Computed values

1. Mn4Al11 (P-1), no spin: DFT-r2SCAN heat of formation -0.17 eV/atom [experiment: Mn4Al11 (P-1): formation enthalpy = -318.1 kJ/mol]